DFT results

formula & space group & case & functional & remark & result & measured \\
\hline
Ag-In-Bi compound Ag$_{5}$In$_{3}$Bi$_{4}$ & Pmm2 & - & DFT (PBE) & doubtful: it relaxed to a cell whose proportions differ from the given one's by over 8% & electronic DOS in a window of about ±0.4 eV centered on the Fermi energy 0.382 states/eV per atom & - \\
V-Mn-Fe compound VMnFe$_{4}$ & P$\bar{6}$m2 & (0001) plane strained biaxially by +3%, remaining dimensions unchanged & DFT (PBEsol) & doubtful: the average over energy may be far from the value at the Fermi level itself, and can even change the other way & electronic DOS in a window of about ±0.4 eV centered on the Fermi energy 1.315 states/eV per atom; spin polarization near the Fermi level -2.20 % & - \\
L10 AuPd & - & - & DFT (PBE) & - & electronic DOS in a window of about ±0.4 eV centered on the Fermi energy 0.687 states/eV per atom & - \\
β-Fe$_{2}$PO$_{5}$ & - & under an applied pressure of 2.5 GPa & DFT (r2SCAN) & - & electronic DOS in a window of about ±0.4 eV centered on the Fermi energy 0.137 states/eV per atom; maximum atom-resolved spin moment 3.895 Bohr magnetons & Fe2PO5 (Pnma) at ambient pressure: ordered moment = 4.22 μB (for Fe, the larger of two iron sites, at 12.1 K) \\
PtPd2Ni5Si8 & Pm & -1.5% biaxial strain in the (100) plane & DFT (PBEsol) & - & electronic DOS in a window of about ±0.4 eV centered on the Fermi energy 0.270 states/eV per atom; energy difference ΔE with respect to the unstrained lattice 5.381 meV per atom; ⟨σ$_{∥}$⟩ (tension positive) -4.482 GPa & - \\
RuCuAl4 & P4/nmm & -2% biaxial strain in the (001) plane & PW91 & - & electronic DOS in a window of about ±0.4 eV centered on the Fermi energy 0.432 states/eV per atom; ⟨σ$_{∥}$⟩ (tension positive) -2.377 GPa & - \\
tin molybdenum sulfide SnMo$_{3}$S$_{8}$ & Imm2 & - & PBE+D3(BJ) & - & electronic DOS in a window of about ±0.4 eV centered on the Fermi energy 0.220 states/eV per atom & - \\
Ir-Co compound IrCo & R$\bar{3}$m & (11$\bar{2}$0) plane strained biaxially by -2.4%, remaining dimensions unchanged & DFT (PBE) & - & electronic DOS in a window of about ±0.4 eV centered on the Fermi energy 1.221 states/eV per atom; maximum atom-resolved spin moment 1.343 Bohr magnetons & - \\
ruthenium oxide Ru$_{3}$O & P$\bar{3}$1c & - & revTPSS & - & electronic DOS in a window of about ±0.4 eV centered on the Fermi energy 0.763 states/eV per atom & - \\
nickel cobalt silicide NiCo$_{3}$Si$_{8}$ & Cmmm & +1.6% (010) biaxial strain & WC & - & electronic DOS in a window of about ±0.4 eV centered on the Fermi energy 0.280 states/eV per atom & - \\
HfNbO4 & I41/amd & - & DFT (PBE) & doubtful: the average over energy may be far from the value at the Fermi level itself, and can even change the other way & electronic DOS in a window of about ±0.4 eV centered on the Fermi energy 0.623 states/eV per atom & - \\
Na4Fe3ZnAs4 & Pmm2 & +1% uniaxial strain along [100], other dimensions held & DFT (PBE) & - & electronic DOS in a window of about ±0.4 eV centered on the Fermi energy 0.631 states/eV per atom; spin polarization near the Fermi level -31.46 %; maximum atom-resolved spin moment 2.583 Bohr magnetons; energy difference ΔE with respect to the unstrained lattice 0.376 meV per atom; uniaxial tensile stress (negative in compression) 0.653 GPa & - \\